DFT results

Within PET-OMat-S (machine-learned potential), beta-cristobalite SiO2 (space group I-42d) (at 8 GPa) is found to have a V/N of 12.2 Å^3/atom. When SiO2 (P3221) at ambient pressure is measured, the volume is 12.55 Å³/atom (diffraction).

InGaN2 (space group P-4m2) was studied in GW (G₀W₀@PBE), where its calculated band gap equals 0.90 eV. In the lab, In0.5Ga0.5N (alloy, wurtzite, P63mc) shows a band gap of 1.75 eV (film, 295 K, optical absorption).

Within LDA, tetragonal Ga2AlAs3 (space group I-4m2) is found to have an effective mass of electrons of 0.06 mₑ.

Within PBE, wurtzite zinc(II) sulfide (space group P63mc) (uniaxially strained by +2.4% along [0001], zero transverse strain) is found to have an E_strained − E_unstrained of 4.653 meV/atom and an applied uniaxial stress (σ > 0 for tension) of 3.126 GPa.

trigonal BeCdZnTe3 (space group P3m1) was studied in PBE, where its reciprocal of the direction-averaged inverse hole effective mass equals 0.256 mₑ, its G_VRH equals 21.01 GPa, its Hill-averaged Young's modulus equals 54.29 GPa, its C11 equals 71.34 GPa and its C12 equals 27.60 GPa.

cubic antiperovskite Ca3NSb (uniaxial strain ε = +1.6% along [001]) was studied in LDA, where its E_strained − E_unstrained equals 2.192 meV/atom and its applied uniaxial stress (σ > 0 for tension) equals 2.102 GPa.

Within SevenNet-0 (machine-learned potential), HfMoN2 (space group P-6m2) is found to have a ΔHf of -0.97 eV atom⁻¹.

Cu3Au-type NbIr3 was studied in PBEsol, where its B0 equals 349 GPa.

hexagonal TiWN2 (space group P-6m2) was studied in PET-OMAD-S (machine-learned potential), where its G_VRH equals 207.6 GPa, its Hill-averaged Young's modulus equals 507.1 GPa, its C11 equals 577.7 GPa, its C12 equals 153.4 GPa, its C13 equals 156.3 GPa and its C33 equals 644.9 GPa.

Within PBEsol, InGaNAs (space group Pmm2) is found to have a V/N of 18.6 Å^3/atom.

Within r2SCAN, TaWC (space group P3m1) is found to have an electronic DOS in a window of about ±0.2 eV centered on the Fermi energy of 0.319 states/eV per atom, a ⟨vF⟩ of 6.962 10⁵ m/s, a G_VRH of 173.3 GPa, a Hill-averaged Young's modulus of 436.0 GPa, a C11 of 539.2 GPa and a C12 of 147.6 GPa.

α-tantalum metal ((001) in-plane biaxial strain of +0.5%) was studied in spline MEAM (force field), where its V/N equals 18.4 Å^3/atom. Measurements on unstrained Ta (Im-3m) find a volume of 18.01 Å³/atom (diffraction).

Within PBEsol, cubic VZn3 (space group Pm-3m) is found to have a B0 of 135 GPa.

cubic magnesium silver antimonide (space group F-43m) (at p = 6 GPa) was studied in PET-OMAD-S (machine-learned potential), where its B0 equals 90 GPa.

rock-salt NbC (space group Fm-3m) (+1.5% uniaxial strain along [001]) was studied in MEAM (force field), where its E_strained − E_unstrained equals 3.227 meV/atom and its applied uniaxial stress (σ > 0 for tension) equals 5.718 GPa.

Within PET-MAD-S 1.6 (machine-learned potential), rhombohedral HfWMoC2 (space group R3m) is found to have a V/N of 12.5 Å^3/atom.